In the lab, ZrO2 (P21/c) shows a = 5.147, b = 5.204, c = 5.313 Å (X-ray powder diffraction, on the paper's own axes). With RPBE, we obtain for ZrO<sub>2</sub> (space group P2<sub>1</sub>/c, No. 14) (monoclinic baddeleyite phase, a < b < c, β = 99°) a lattice constant a of 5.229 Å, a lattice constant b of 5.270 Å, a lattice constant c of 5.431 Å and a cell angle β of 99.72 degrees.

Calculations on Ruddlesden-Popper Sr5Ti4O13 ((001) film clamped to the lattice of LaNiO3, space group Ccce, the ideal Ruddlesden-Popper cell's axes a ≤ b) with DFT (LDA) (remark: not checked against measurements) yield a lattice constant a of 3.759 Å, a lattice constant b of 3.759 Å, a lattice constant c of 36.226 Å, a volume per formula unit of 255.90 Å³ and a mean bond angle at the anions that join octahedra of 168.6 degrees.